Calculated properties

formula, symmetry, measured, theory, V/N [Å3/atom]
LiMg2Ga, "Fm-3m, No. 225", volume 17.72 Å³/atom (diffraction), r²SCAN, 18